Simulation summary

Q: What does r²SCAN give for PtSiS (space group Pc, no. 7)?
A: The E_f is -0.81 eV/atom.

Q: What does r²SCAN give for Mg2NCl (space group P4/nmm)?
A: The E_f is -1.23 eV/atom.

Q: What does r2SCAN+U+rVV10 give for ReNCl4 (rhenium nitride tetrachloride) (space group I4, no. 79)?
A: The E_f is -0.57 eV/atom.

Task: estimate the r²SCAN result for RuNbO4 (space group Pc).
Answer: E_f -2.12 eV/atom

Q: What does r²SCAN give for AlLi2Ge (space group F-43m, no. 216)?
A: The E_f is -0.12 eV/atom.

Q: What does r²SCAN give for WLaCaKO6 (space group F-43m, no. 216)?
A: The E_f is -2.83 eV/atom.

Task: estimate the r²SCAN result for VScAg2S4 (space group C2/m, no. 12).
Answer: E_f -1.08 eV/atom

Task: estimate the PBE0 result for Ra2LaOsO6 (space group Fm-3m).
Answer: E_f -2.46 eV/atom

Task: estimate the r2SCAN+rVV10 result for Rb2Bi2Se3O9F2 (space group Cm, no. 8).
Answer: E_f -1.56 eV/atom

Q: What does PBE give for Mn2O7 (space group Cmm2) (no spin)?
A: The E_f is -1.09 eV/atom.

Task: estimate the r2SCAN+rVV10 result for PbKP (space group R3m, no. 160).
Answer: E_f -0.39 eV/atom

Task: estimate the PBE result for Sc4B5C11 (space group Pm, no. 6).
Answer: E_f -0.35 eV/atom

Task: estimate the r2SCAN+rVV10 result for WRb2NCl5 (space group I4/mmm, no. 139).
Answer: E_f -1.59 eV/atom

Task: estimate the r²SCAN result for orthorhombic ZnSb (space group Pbca).
Answer: E_f -0.07 eV/atom
In the lab, it shows a formation enthalpy of -3.5 kcal/mol, or -0.0759 eV/atom (298 K).

Q: What does PBE give for As2O3 (arsenic trioxide) (space group Fd-3m, no. 227)?
A: The E_f is -1.19 eV/atom.
When As2O3 (phase not stated) is measured, the formation enthalpy is -1.362 eV/atom (298 K).

Task: estimate the r²SCAN result for CoNi2ZnGe (space group R3m).
Answer: E_f -0.12 eV/atom

Task: estimate the r2SCANh result for Ga4CaN4 (space group P-3m1, no. 164).
Answer: E_f -0.67 eV/atom

Q: What does r²SCAN give for CrLi4N3 (space group C2/m, no. 12)?
A: The E_f is -0.75 eV/atom.

Q: What does r²SCAN give for YbHBr (space group P4/nmm, no. 129)?
A: The E_f is -1.48 eV/atom.

Q: What does r²SCAN give for Be2Ni3La (space group P6/mmm, no. 191)?
A: The E_f is -0.34 eV/atom.

Task: estimate the PBE result for U2Pa5N12 (space group P-1, no. 2).
Answer: E_f -1.62 eV/atom

Task: estimate the PBEsol result for MnTiH4 (space group I4_1/amd, no. 141).
Answer: E_f -0.30 eV/atom

Task: estimate the r²SCAN result for Sn3Cd3Hg2Rh8 (space group Pm-3m, no. 221).
Answer: E_f -0.28 eV/atom

Q: What does r2SCAN+rVV10 give for MgAl2H8 (magnesium alanate) (space group C2/m, no. 12)?
A: The E_f is -0.11 eV/atom.
In the lab, MgAl2H8 (P-3m1) shows a formation enthalpy of -70.6 kJ/mol, or -0.0665 eV per atom (at 298.15 K).